DFT results

Measurements on ThCo5 (P6/mmm) find a volume of 14.43 Å³/atom (diffraction). Within DFT (PBEsol), ThCo5 (No. 191) is found to have an atomic volume of 14 Å3/atom.
In the lab, BN (F-43m) shows a volume of 5.91 Å³/atom (diffraction). Within DFT-LDA, BN (No. 216) is found to have an atomic volume of 6 Å3/atom.
Within DFT (PBE), Mg2LaTaO6 (No. 12) is found to have an atomic volume of 14 Å3/atom.
Experimentally, InTe (Fm-3m) has a volume of 29.22 Å³/atom (diffraction). InTe (P-6m2) was studied in DFT-LDA, where its atomic volume equals 34 Å3/atom.
HfZr3O8 (P-42m) (-1% biaxial strain in the (110) plane) was studied in PET-OMat-S (machine-learned potential), where its atomic volume equals 11 Å3/atom.
Within DFT (PBEsol), B2NSb (No. 156) is found to have an atomic volume of 12 Å3/atom.
BaPtSn (No. 187) was studied in DFT (PBE), where its atomic volume equals 30 Å3/atom.
Within DFT (PBE), WVC2 (No. 25) is found to have an atomic volume of 10 Å3/atom.